Calculated properties

crystal	symmetry	method	result	measured
monoclinic tritin tetroxide	P2_1/c, monoclinic	r²SCAN	theoretical bandgap 2.31 eV	Sn3O4 (P21/c): band gap 2.61 eV (nanostructure, diffuse reflectance)
rhombohedral CoNi4H	R-3m, rhombohedral	r²SCAN	bulk modulus B 220 GPa	-
monoclinic Sc5O7	C2/m, monoclinic	r²SCAN	intrinsic resistivity at 300 K 56.2 μΩ cm	-
ScSbSe3	Pnma	HSE06+D3	theoretical direct band gap 1.68 eV; volumetric mass density 5.43 g cm⁻³; energy relative to the most stable decomposition products 6 meV atom⁻¹	-